First-principles data

r2SCAN+rVV10 with HSE06 band edges gives Pmn21 WTe2(001) on Pbam Ca2SnO4(010) (remark: this method failed a lab check: a barrier's change between two metals on one substrate) an n-type Schottky barrier height of 1.95 eV and a p-type Schottky barrier height of 2.53 eV.
r2SCAN+rVV10 predicts that the cubic HoHg(110)/orthorhombic Cu2SnTe3(010) interface has a W_sep of 1.45 J m⁻², a shortest interatomic distance across the interface of 2.80 Å and a Φ(HoHg) − Φ(Cu2SnTe3) of -0.741 eV.
G0W0@r2SCAN gives wurtsalt N2ZnZr (P3m1) (gap: G0W0) a theoretical lowest direct QP bandgap (G0W0, before subtracting the exciton binding energy) of 3.84 eV.
r²SCAN predicts that Fe2RbTe3 (Cmcm) has a theoretical minimum direct band gap of 0.90 eV.
HSE06 with r2SCAN's spin-orbit shift predicts that a PtSeTe/BiOBr van der Waals heterostructure (remark: unreliable, as it has next to no gap) has a theoretical Eg(BiOBr) of 3.08 eV and a theoretical Eg(PtSeTe) of 1.13 eV.
r2SCAN+rVV10 predicts that the tetragonal YB4(100)/cubic SiGe(110) interface has a shortest interatomic distance across the interface of 2.02 Å and a dipole potential step across the interface of -1.13 eV.
r2SCAN+rVV10 with HSE06 band edges predicts that cubic BaO(100)/monoclinic Ga2Se3(010) has a VBM of BaO relative to Ga2Se3 of -0.941 eV and a CBM of BaO relative to Ga2Se3 of 0.230 eV.
r2SCAN+rVV10 gives the tetragonal Ba2PbO4(001)/cubic CdSe(100) interface a W_sep of 0.821 J m⁻², a shortest interatomic distance across the interface of 2.17 Å and a dipole potential step across the interface of -1.77 eV.
HSE06 with r2SCAN's spin-orbit shift gives a TiNBr/PbFI van der Waals heterostructure a theoretical Eg(PbFI) of 2.77 eV and a theoretical Eg(TiNBr) of 1.60 eV.
r2SCAN+rVV10 with HSE06 band edges gives monoclinic LaTaO4(100)/cubic AlP(110) a VBM of LaTaO4 relative to AlP of -2.99 eV and a CBM of LaTaO4 relative to AlP of -0.255 eV.
r2SCAN+rVV10 gives the hexagonal Dy(10-10)/hexagonal NbN(10-10) interface a W_sep of 3.36 J m⁻², a shortest interatomic distance across the interface of 2.16 Å and a Φ(Dy) − Φ(NbN) of -2.11 eV.
r2SCAN+rVV10 predicts that the orthorhombic ZrO2(100)/rhombohedral SnSb2Te4(0001) interface has a W_sep of 0.362 J m⁻², a shortest interatomic distance across the interface of 3.02 Å and a dipole potential step across the interface of 0.545 eV.
r2SCAN+rVV10 predicts that the cubic BN(110)/tetragonal Cu2CdGeTe4(110) interface has a W_sep of 0.453 J m⁻², a shortest interatomic distance across the interface of 2.07 Å and a dipole potential step across the interface of 0.179 eV.
r2SCAN+rVV10 gives the cubic Na(100)/orthorhombic Cu3Sn(001) interface a W_sep of 1.32 J m⁻², a shortest interatomic distance across the interface of 2.82 Å and a Φ(Na) − Φ(Cu3Sn) of -1.96 eV.
r2SCAN+rVV10 with HSE06 band edges predicts that cubic LaS(100) deposited on tetragonal AgIn5Se8(001) (remark: this method failed a lab check: a barrier's change between two metals on one substrate) has an n-type Schottky barrier height of -0.401 eV and a p-type Schottky barrier height of 1.58 eV.
r2SCAN+rVV10 predicts that the trigonal SiTe2(0001)/monoclinic BiVO4(110) interface (remark: this method failed a lab check: work of separation) has a W_sep of 0.280 J m⁻².
r2SCAN+rVV10 gives the cubic NbN(100)/cubic BaZrO3(100) interface a shortest interatomic distance across the interface of 2.15 Å and a dipole potential step across the interface of 1.68 eV.
HSE06 with spin–orbit coupling gives the In0.375Ga0.625As0.125Sb0.875–Al0.4375Ga0.5625As0.125Sb0.875 heterointerface grown on In0.375Ga0.625As0.125Sb0.875(001) a CBM of Al0.4375Ga0.5625As0.125Sb0.875 relative to In0.375Ga0.625As0.125Sb0.875 of 0.481 eV, a VBM of In0.375Ga0.625As0.125Sb0.875 relative to Al0.4375Ga0.5625As0.125Sb0.875 of 0.110 eV, a theoretical Eg(In0.375Ga0.625As0.125Sb0.875) of 0.254 eV and a theoretical Eg(Al0.4375Ga0.5625As0.125Sb0.875) of 0.846 eV.
r2SCAN+rVV10 predicts that Fm-3m Xe(100) on Fm-3m GeTe(100) has a W_sep of 0.178 J m⁻², a shortest interatomic distance across the interface of 4.25 Å and a dipole potential step across the interface of -0.158 eV.
r2SCAN+rVV10 with HSE06 band edges gives rhombohedral Bi2Se3(0001)/cubic GaAs(110), lattice match 3 a VBM of Bi2Se3 relative to GaAs of -0.584 eV and a CBM of Bi2Se3 relative to GaAs of -1.67 eV.
r²SCAN gives NaCl-type cerium antimonide a bulk elastic modulus of 52 GPa. Measurements on it find a bulk modulus of 71.5 GPa (powder, high-pressure X-ray diffraction).
HSE06 with spin–orbit coupling predicts that GaP0.125Sb0.875/AlSb on GaSb(001) has a CBM of AlSb relative to GaP0.125Sb0.875 of 0.535 eV, a VBM of GaP0.125Sb0.875 relative to AlSb of 0.425 eV, a theoretical Eg(GaP0.125Sb0.875) of 0.495 eV and a theoretical Eg(AlSb) of 1.46 eV.
r2SCAN+rVV10 predicts that In(101)/ZrO2(210) (polar orthorhombic hafnia structure) (remark: this method failed a lab check: a work of adhesion's change between two substrates) has a W_sep of 0.710 J m⁻², an adhesion energy Wad (capped at twice the metal's surface energy) of 0.711 J m⁻² and a wetting angle of 67.9 degrees.
HSE06 with spin–orbit coupling predicts that the ZnTe–CdxMg1−xSe (x = 0.5625) heterointerface grown on GaSb(001) has a CBM of Cd0.5625Mg0.4375Se relative to ZnTe of -0.909 eV, a VBM of ZnTe relative to Cd0.5625Mg0.4375Se of 1.12 eV, a theoretical Eg(ZnTe) of 1.96 eV and a theoretical Eg(Cd0.5625Mg0.4375Se) of 2.17 eV.
r2SCAN+rVV10 predicts that Pm-3m PbTiO3(110) on P21/c LaTaO4(001), fit 2 has a W_sep of 1.59 J m⁻², a shortest interatomic distance across the interface of 2.08 Å and a dipole potential step across the interface of -0.489 eV.
r2SCAN+rVV10 predicts that a TiN(100) contact to 1L ZrS3 (remark: the sheet didn't stay whole) has a work of separation without relaxation of 2.60 J m⁻², an equilibrium interlayer distance deq of 2.59 Å, a work function Φ of the contact of 2.83 eV and a shift of the vacuum level caused by the 2D overlayer of 2.34 eV.
r2SCAN+rVV10 predicts that the orthorhombic Ni2Si(100)/cubic Au(111) interface has a W_sep of 2.76 J m⁻², a shortest interatomic distance across the interface of 2.44 Å and a Φ(Ni2Si) − Φ(Au) of -0.624 eV.
r2SCAN+rVV10 with HSE06 band edges predicts that tetragonal Nb5Ge3(101) deposited on cubic K2Te(111) (remark: this method failed a lab check: a barrier's change between two metals on one substrate) has an n-type Schottky barrier height of 0.319 eV and a p-type Schottky barrier height of 2.46 eV.
r2SCAN+rVV10 with HSE06 band edges predicts that Fm-3m BaS(100) on R-3m BaGeF6(10-10) has a VBM of BaS relative to BaGeF6 of 5.52 eV and a CBM of BaS relative to BaGeF6 of 0.0262 eV.
r2SCAN+rVV10 with HSE06 band edges predicts that Pnma Co2Si(100) on Cmc21 Gd3GaO6(110) (remark: this method failed a lab check: a barrier's change between two metals on one substrate; 4f levels left out) has an n-type Schottky barrier height of 1.65 eV and a p-type Schottky barrier height of 3.68 eV.
r2SCAN+rVV10 with HSE06 band edges gives HfO2(100) (Pca21)/hexagonal ZnO(10-10) a VBM of HfO2 relative to ZnO of -1.19 eV and a CBM of HfO2 relative to ZnO of 2.33 eV. When the interface of ZnO with HfO2 is measured, the conduction band offset is 2.29 eV (HfO2's edge is the higher).
r2SCAN+rVV10 gives Pm-3m YZn(100) on F-43m AlP(100) a shortest interatomic distance across the interface of 2.57 Å and a dipole potential step across the interface of -2.61 eV.